First-principles data

HSE06@PBE predicts that ordered AlSe$_{0.75}$S$_{0.25}$ in P3m1, no. 156 has a calculated band gap E$_{g}$ of 1.9 eV.

Experimentally, YZn (Pm-3m) has a C11 of 99.7 GPa (single crystal, single-crystal measurement) and a C12 of 46.5 GPa (single crystal, single-crystal measurement). r2SCAN gives B2 YZn a mean density of states in a window of roughly ±0.2 eV centred on E$_{F}$ of 0.902 states/eV per atom, a mean magnitude of the group velocity on the Fermi surface of 3.854 10⁵ m/s, a G$_{Hill}$ of 38.98 GPa, a VRH-averaged elastic modulus E of 97.71 GPa, a C$_{11}$ of 101.5 GPa and a C$_{12}$ of 48.28 GPa.

Experimentally, unstrained K2MnF4 (tetragonal, I4/mmm) has an ordered moment of 4.5 μB (for Mn, neutron diffraction). r2SCAN predicts that K2NiF4-type K$_{2}$MnF$_{4}$ (+1.5% [110] uniaxial strain) has a maximum atom-resolved spin moment of 4.471 Bohr magnetons.

rVV10 gives ZrHf$_{2}$SSe$_{5}$ in P3m1, no. 156 (+1% [0001] uniaxial strain) (remark: without LO-TO splitting) a top zone-centre optical mode of 287 1/cm.

SCAN predicts that rock-salt ZrN in Fm-3m has a mean density of states in a window of roughly ±0.2 eV centred on E$_{F}$ of 0.320 states/eV per atom and a mean magnitude of the group velocity on the Fermi surface of 10.52 10⁵ m/s.

Experiment gives SnO (P4/nmm) a volume of 17.48 Å³/atom (diffraction). rVV10 predicts that SnO in F-43m has a cell volume per atom of 21 Å3/atom.

PBEsol+D3(BJ) gives ordered AlTe$_{0.25}$Se$_{0.5}$S$_{0.25}$ in P3m1, no. 156 a calculated smallest valence-to-conduction band gap at the same k-point of 1.221 eV.

LDA predicts that GeBiSb3Te7 in P3m1 has a cell volume per atom of 31 Å3/atom.

r2SCAN gives ordered Hf$_{0.5}$Zr$_{0.5}$N in C2, no. 5 a unit-cell edge length a of 5.569 Å, a unit-cell parameter b of 9.671 Å, a c of 5.569 Å, a mass density of 10.49 g/cm3, a mean nearest-neighbour distance of 2.244 Å and a conventional unit cell angle β of 109.5 deg.

PBEsol predicts that ordered Hf$_{0.5}$Ti$_{0.5}$N in P3m1, no. 156 (+0.5% [1$\bar{1}$00] uniaxial strain) has an average strain perpendicular to the loading direction of -0.123 %.

PBE0 predicts that Li$_{2}$MgZrO$_{4}$ in I$\bar{4}$m2, no. 119 (+1.6% [001] uniaxial strain) has a calculated smallest valence-to-conduction band gap at the same k-point of 5.713 eV.

r2SCAN predicts that WMoO6 in P4/mmm (at 12 GPa) has a unit-cell edge length a of 3.737 Å, a c of 7.474 Å, a mass density of 5.978 g/cm3, a mean nearest-neighbour distance of 1.867 Å, a distance from tungsten to the closest atom in its first coordination shell of 1.869 Å and a longest W–X distance (X = first-shell neighbor) of 1.872 Å.

PBE gives BaSrTi2O6 in Fm-3m (remark: doubtful: it includes the strain energy of another functional's geometry) a formation energy of -3.3 eV per atom.

PBEsol gives β-Nb2N in P-31m a mean density of states in a window of roughly ±0.2 eV centred on E$_{F}$ of 0.392 states/eV per atom.

PET-OMat-S (machine-learned potential) predicts that Ge2STe in Pm (-0.8% biaxial strain in the (001) plane) has a cell volume per atom of 26 Å3/atom.

PET-OMat-S (machine-learned potential) predicts that LiAc4HgGe2 in R-3m has a formation energy of -0.4 eV per atom.

LDA predicts that AlB3N4 in Pmm2 (at 1.5 GPa) has a calculated band gap E$_{g}$ of 2.4 eV.

PBE0@PBE predicts that CaSnO$_{2}$Se in Amm2, no. 38 (pressure: 10 GPa) has a calculated smallest valence-to-conduction band gap at the same k-point of 2.525 eV.

PBE predicts that MgAg$_{2}$Al in Fm$\bar{3}$m, no. 225 has a bulk modulus of 81 GPa.

Measurements on CoAs (orthorhombic MnP-type, Pnma) find a Debye temperature of 397 K (single crystal, calorimetric, heat capacity). PBEsol predicts that CoAs in P6$_{3}$mc, no. 186 has a relative energy E$_{rel}$ (reference: Pnma structure) of 390.6 meV atom⁻¹, a Poisson's ratio (Voigt–Reuss–Hill average) of 0.373, a longitudinal sound speed in the polycrystalline material of 4.719 km/s, an aggregate shear-wave velocity V$_{S}$ of 2.124 km/s and a Debye temperature derived from elastic moduli of 294.2 K.

PBE predicts that In$_{2}$GeSiO$_{7}$ in Cm, no. 8 has a cell volume per atom of 13 Å3/atom.

PBE gives Cd2MgSe3 in P3m1 (+1.5% uniaxial strain along [1-100]) (remark: doubtful: it includes the strain energy of another functional's geometry) a total energy per atom referenced to zero strain of -1.099 meV atom⁻¹.

LDA gives La$_{2}$FeAlO$_{6}$ in C2/m, no. 12 a net magnetic moment μ of 0.5 μB per atom.

HSE06@PBE gives HfGeSiN$_{4}$ in Cm, no. 8 ((001) in-plane biaxial strain of +2.4%) a calculated band gap E$_{g}$ of 2.3 eV.

Experimentally, FeTaO4 (P42/mnm) has an ordered moment of 2.96 μB (for Fe, 77 K). LAK gives FeTaO$_{4}$ in P2/c, no. 13 a maximum atom-resolved spin moment of 4.189 Bohr magnetons.

PBEsol predicts that Pd$_{2}$Ni$_{2}$AuIn$_{5}$ in Pm, no. 6 (+2% (001) biaxial strain, out-of-plane dimension fixed) has a mean nearest-neighbour distance of 2.686 Å, a distance from nickel to the closest atom in its first coordination shell of 2.632 Å and a longest Ni–X distance (X = first-shell neighbor) of 3.156 Å.

LDA (VWN) predicts that Nb4CN3 in Cmmm has a calculated band gap E$_{g}$ of 0.0 eV.

PBE gives Sc$_{2}$Ni$_{4}$Al$_{3}$C$_{3}$ in Cmcm, no. 63 a formation energy of -0.2 eV per atom.

When VO (Fm-3m) is measured, the volume is 8.74 Å³/atom (diffraction). SCAN predicts that cubic VO (remark: not the ground state; doubtful) has a cell volume per atom of 9 Å3/atom.

MACE-MPA-0 (machine-learned potential) gives WMo5C6 in Amm2 (-1.5% uniaxial strain along [001], other dimensions held) a total energy per atom referenced to zero strain of 4.357 meV atom⁻¹ and a stress along the uniaxial loading direction (positive for tension) of -9.211 GPa.

HSE06@PBE gives SnSi$_{5}$C$_{6}$ in P3m1, no. 156 (+2% [0001] uniaxial strain) a calculated band gap E$_{g}$ of 1.7 eV.

PET-OMat-S (machine-learned potential) gives BaNi2As2 in C2/m a formation energy of -0.6 eV per atom.